Computed values

PdPtB in #10, +1.5% biaxial strain in the (001) plane; OFR2; mean density of states in a window of roughly ±0.2 eV centred on EF 0.285 states/eV per atom
C10H15N3S8 in #1; SevenNet-0+D3(BJ) (machine-learned potential); polycrystalline shear modulus in the Voigt-Reuss-Hill approximation 5.47 GPa; Hill-averaged Young's modulus 14.66 GPa; νH 0.340
NbW3Se5Te3 in #156, +1.5% uniaxial strain along [0001]; r2SCAN+SOC; mean density of states in a window of roughly ±0.4 eV centred on EF 0.257 states/eV per atom
C3H6N8 in P-1, -1% biaxial strain in the (001) plane; HSE06+D3(BJ); calculated Eg (direct) 5.243 eV; hole effective mass (harmonic mean over directions) 2.509 mₑ
Mo4V in #87; DFT-PBEsol; volume per atom 14.8 A^3/atom
Nb2CrFe3 in #194, +2.4% uniaxial strain along [0001], other dimensions held; PET-OMat-S (machine-learned potential); strain energy per atom 5.065 meV atom⁻¹; uniaxial stress σ (positive in tension) 4.864 GPa
V2NbGa2 in #127, -2.4% uniaxial strain along [110]; SevenNet-0 (machine-learned potential) (remark: doubtful: it relaxed to a cell whose proportions differ from the given one's by over 8%); strain energy per atom 2.495 meV atom⁻¹; uniaxial stress σ (positive in tension) -2.230 GPa
ilmenite-type calcium stannate, +1.5% shear strain between [0001] and [1-100]; DD-r2SCANH; calculated electronic band gap 6.03 eV; vs experimental value: unstrained CaSnO3 (R-3): band gap = 4.4 eV (powder, optical absorption)